Within hybrid DFT (HSE06), ScGa3Y2N6 (C2) is found to have a calculated band gap of 2.64 eV.
Rb2CuAuCl2Br4 (I4/mmm) was studied in HISS, where its calculated band gap equals 1.15 eV.
The (010) surface of AgCu5 (Cmmm) (16.4 Å film) was studied in hybrid DFT (HSE06), where its calculated band gap equals 0.00 eV.
Al5CuCo2Ru2 (P4/mmm) was studied in HISS, where its calculated band gap equals 0.00 eV.
KRbH2I4 (I422) was studied in hybrid DFT (HSE06), where its calculated band gap equals 4.68 eV.
FeCr2S4 (C2/m) was studied in r2SCAN-L, where its calculated band gap equals 0.00 eV.
In the lab, bulk La2ZnTiO6 (P21/c) shows a band gap of 3.9 eV (powder, diffuse reflectance). Within HSE12s, the (010) facet of lanthanum zinc titanate (P21/c) (8.4-Å-thick slab) is found to have a calculated band gap of 4.88 eV.
A (010) slab of InNb2Ti2 (about 11 Å thick, orientation given in the ordered crystal's axes, with tin in place of the outermost indium) was studied in DFT (r2SCAN) (remark: doubtful: the cell isn't fully relaxed), where its calculated band gap equals 0.00 eV.
Within HISS, the (100) facet of Al2Ga3P5 (Imm2) (7.7-Å-thick slab) is found to have a calculated band gap of 2.35 eV.
Within DFT (r2SCAN), the (001) facet of Ag7Au3 (C2/m) (14.3-Å-thick slab) is found to have a calculated band gap of 0.00 eV.
The (101) facet of FeMo4Nb5 (P4/mmm) (9.3-Å-thick slab) was studied in hybrid DFT (HSE06), where its calculated band gap equals 0.00 eV.
WMoMg2N4 (C2/m) was studied in evGW0@PBEsol, where its calculated band gap equals 1.45 eV.